vdW-DF2 gives orthorhombic Ba-Ag-Sn compound BaAg2Sn2 (space group Fmmm) a volume of 30.9 Å³/atom. Measurements on BaAg2Sn2 (I4/mmm) find a volume of 26.26 Å³/atom (diffraction).
PET-OMAD-S+D3(BJ) (machine-learned potential) gives monoclinic Tl2In3P3S3 (space group Pm) a volume of 25.7 Å³/atom.
HSE06 predicts that rhombohedral Co-Ni-Cu-Sn compound Co2NiCu3Sn6 (space group R-3) has a volume of 17.7 Å³/atom.
optB88-vdW gives tetragonal beryllium cadmium sulfide BeCd4S5 (space group I-4) a volume of 23.0 Å³/atom.
vdW-DF2 gives tetragonal Rh-Al-In compound RhAl2In (space group I-4m2) a volume of 17.8 Å³/atom.
PBEsol gives monoclinic ordered Sr2Zn0.5Cd0.5As2 (space group Cm) a volume of 27.2 Å³/atom.
PBEsol gives NaLiAu2Pb2Te4 (space group P2) a volume of 29.3 Å³/atom.
PET-MAD-S 1.6 (machine-learned potential) gives trigonal ordered Mg0.5Zn0.5RhGa (space group P-3m1) a volume of 14.3 Å³/atom.